Simulation summary

* titanium vanadium aluminum carbide (Ti4VAl2C3) (R3m, rhombohedral): r²SCAN lattice parameter a 3.031 Å, c 47.98 Å
* NaH3Si2O6 (Fdd2, orthorhombic): r²SCAN lattice parameter a 15.95 Å, lattice constant b 18.21 Å, c 7.115 Å, ρ 2.291 g/cm^3, mean nearest-neighbour distance 1.405 Å, average nearest-neighbor distance around Na (CN = 5) 2.373 Å; vs experiment: a = 15.979, b = 18.25, c = 7.16 Å (on the paper's own axes), density 2.21 g/cm³ (grumantite)